Computed values

Crystal  Space group  observed  Method  Superconducting temperature by isotropic Eliashberg theory in r2SCAN [K]
IrGe  Pnma  superconducting temperature 4.7 K  isotropic Eliashberg theory in r2SCAN  4.1